Computed values

Compound & Symmetry & System & Method & Remark & Highest-frequency Γ mode without LO–TO splitting [cm^-1] & expt. \\
\hline
MgSiO₃ & R32, rhombohedral & - & r2SCAN meta-GGA & without LO-TO splitting & 843 & MgSiO3 (R-3): highest zone-centre phonon = 802 cm⁻¹ (powder, 293 K, Raman spectroscopy) \\
PbSnSSe & P2/m, monoclinic & +1.6% equibiaxial strain in (010) & MACE-MPA-0 (machine-learned potential) & without LO-TO splitting & 196 & - \\
intermetallic Fe₃PtMn₂ & Cmmm, orthorhombic & - & GGA-PBEsol & doubtful; without LO-TO splitting & 270 & - \\
radium aluminum indium telluride RaAlInTe₄ & I222, orthorhombic & +1.2% [100] uniaxial strain & HSE06 hybrid DFT & without LO-TO splitting & 313 & - \\
NiAs-type TiSe & - & +2% equibiaxial strain in (11-20) & HSE06 hybrid DFT & without LO-TO splitting & 266 & - \\
Ga₃AlBSb₅ & R3m, rhombohedral & - & PET-MAD-S 1.6 (machine-learned potential) & without LO-TO splitting & 523 & - \\
ZrCdZn2 & F-43m & - & PET-OMAD-S (machine-learned potential) & without LO-TO splitting & 194 & - \\
intermetallic ZrGaAl₂ & I4/mmm, tetragonal & - & r2SCAN meta-GGA & without LO-TO splitting & 305 & - \\
cobalt nitride Co₂N & Pnnm, orthorhombic & sheared by +1.8% between the [001] and [100] axes & GGA-PBEsol & without LO-TO splitting & 633 & - \\
ScAl4N5 & I-4m2 & -0.75% uniaxial strain along [100] & GGA-PBEsol & without LO-TO splitting & 818 & - \\
Ca₃SiO & Imma, orthorhombic & +2% equibiaxial strain in (001) & r2SCAN meta-GGA & without LO-TO splitting & 383 & - \\
SnPtS₂Se₂ & P-3m1, trigonal & under biaxial strain of +2% in the (0001) plane, other dimensions fixed & rev-vdW-DF2 & without LO-TO splitting & 297 & - \\